Calculated properties

With DFT (r2SCAN), we obtain for ordered Rb0.5K0.5C (P-1) a relative energy vs. Pmmn ordering of 24.95 meV atom⁻¹.
With DFT (r2SCAN), we obtain for LiCuZnHfS4 (P222) (-1% uniaxial strain along [010]) a harmonic mean of the directional hole effective masses of 1.485 m₀, an E(ε) − E(0) of 0.255 meV atom⁻¹ and a uniaxial stress (+ tensile, − compressive) of -0.371 GPa.
With GLLB-SC, we obtain for Cu2CdSiSe2Te2 (C2) a calculated smallest direct gap of 1.234 eV.
With DFT (PBEsol), we obtain for Ga2AsBi (I-42d) an average volume per atom of 26.8 Å³/atom.
With r2SCAN+rVV10, we obtain for MgLa3Ru (Pm-3m) a D(E) averaged from about 0.2 eV below to about 0.2 eV above E_F of 0.901 states/eV per atom.
Calculations on TaCoGe (Pnma) with DFT (PBE) yield a net magnetic moment μ of 0.00 Bohr magnetons per atom.
Calculations on SrPdCuAsSb (P4/nmm) with MACE-MPA-0 (machine-learned potential) yield an average volume per atom of 21.6 Å³/atom.
Calculations on Na2InNiF8 (P2/m) with rev-vdW-DF2 (remark: doubtful) yield an electron effective mass m* of 5.46 m₀.
Calculations on In3CdBi (P21/m) with DFT (r2SCAN) (remark: doubtful: it includes the strain energy of another functional's geometry) yield an E_f of 0.06 eV atom⁻¹.
With DFT (r2SCAN), we obtain for Nb3Ru (Pm-3n) a unit-cell edge length a of 5.139 Å, a density of 9.292 g/cc and a mean nearest-neighbour distance of 2.645 Å.
Calculations on In3Al3S2Te4 (Cm) (on the lattice of In3Ga3S2Te4) with r2SCAN+D3(BJ) (remark: doubtful) yield an electron effective mass m* of 0.43 m₀.
With hybrid DFT (HSE06), we obtain for LuAu2 (P6/mmm) (remark: without LO-TO splitting) a top zone-centre optical mode of 152 cm⁻¹.
Calculations on Ti2TlN (R3m) with optPBE-vdW yield a D(E) averaged from about 0.2 eV below to about 0.2 eV above E_F of 0.579 states/eV per atom and a Fermi velocity averaged over the Fermi surface of 2.491 10⁵ m/s.
With WC, we obtain for MgHgCdS3 (P3m1) an average volume per atom of 24.2 Å³/atom.
Calculations on BaPrAlO4 (Cmcm) with DFT (PBEsol) yield an E_f of -3.11 eV atom⁻¹.
With DFT (PBEsol), we obtain for neptunium monoantimonide (NpSb) (P4/mmm) an average volume per atom of 24.1 Å³/atom. In the lab, NpSb (Fm-3m) shows a volume of 30.58 Å³/atom (diffraction).
Calculations on Ag2MgGeSe2Te2 (P1) with DFT (PBEsol) yield an average volume per atom of 28.3 Å³/atom.
With DFT (r2SCAN), we obtain for ZrTi2PtSi4 (Pm) (+1.6% biaxial strain in the (001) plane) an average volume per atom of 16.2 Å³/atom.
With MACE-MPA-0 (machine-learned potential), we obtain for Ta4MoFe3 (I4/mmm) a G_H of 83.21 GPa, a VRH Young's modulus of 221.9 GPa, an elastic stiffness c11 of 333.6 GPa, an elastic stiffness c12 of 184.3 GPa, an elastic stiffness c13 of 156.5 GPa and an elastic stiffness c33 of 341.4 GPa.
Calculations on RuNiAl2 (P4/mmm) with optB86b-vdW yield an average volume per atom of 12.7 Å³/atom.
Calculations on TaMoCN (P63mc) (P3m1 order with 25% unlike pairs) with DFT (r2SCAN) (remark: doubtful: a label or description may not fit the structure that was computed) yield a D(E) averaged from about 0.4 eV below to about 0.4 eV above E_F of 0.441 states/eV per atom and a ΔE relative to the P3m1 ordered structure (12% unlike pairs) of 22.80 meV atom⁻¹.
With DFT (PBEsol), we obtain for ordered Al0.25Ga0.75As0.25Sb0.75 (P3m1) (-2% biaxial strain in the (0001) plane) a calculated bandgap energy of 0.00 eV.
Calculations on Mo2Cr2C3 (C2/m) (+0.75% uniaxial strain along [010]) with DFT (r2SCAN) yield an average volume per atom of 10.6 Å³/atom.
Calculations on NiSe2 (P63mc) with DFT (LDA) yield an average volume per atom of 17.3 Å³/atom. Measurements on NiSe2 (Pa-3) find a volume of 17.67 Å³/atom (diffraction).
Calculations on ZnMoF6 (I4/mmm) with DFT (LDA) yield a D(E) averaged from about 0.4 eV below to about 0.4 eV above E_F of 0.514 states/eV per atom, a spin polarization ratio near the Fermi energy of 99.88 % and a maximum site-projected spin moment of 1.623 μB.
With WC, we obtain for CsY2TlS4 (P-6m2) a harmonic mean of the directional hole effective masses of 0.630 m₀.
Calculations on BaVAs2O8 (C2/m) (+1% biaxial strain in the (001) plane) with DFT (PBEsol) yield a D(E) averaged from about 0.4 eV below to about 0.4 eV above E_F of 0.223 states/eV per atom, a spin polarization ratio near the Fermi energy of 95.76 %, a maximum site-projected spin moment of 0.746 μB, an E(ε) − E(0) of 1.161 meV atom⁻¹ and an average in-plane stress (tensile positive) of 1.446 GPa.
Calculations on ordered ZrS0.2Se1.8 (P3m1) (-3% biaxial strain in the (0001) plane) with PET-OMat-S+D3(BJ) (machine-learned potential) yield an E(ε) − E(0) of 17.99 meV atom⁻¹ and an average in-plane stress (tensile positive) of -4.147 GPa.
With DFT (r2SCAN), we obtain for MgIn2Se2Te2 (C2) (-1.2% biaxial strain in the (001) plane) an electron effective mass m* of 0.19 m₀.
With hybrid DFT (HSE06), we obtain for In2Se3S2 (Cm) a calculated bandgap energy of 2.44 eV.
With HSE06+D3(BJ), we obtain for Nb2ReS4Se2 (P3m1) a D(E) averaged from about 0.2 eV below to about 0.2 eV above E_F of 0.402 states/eV per atom and a maximum site-projected spin moment of 0.825 μB.
With PBEsol+DMFT, we obtain for V3Nb3Ge2Si (P-62m) a largest lasting magnetic moment of any d shell in the paramagnetic regime of 0.601 μB, a largest instantaneous d-electron local moment of 1.948 μB and a quasiparticle mass enhancement factor m*/m_b of 1.455.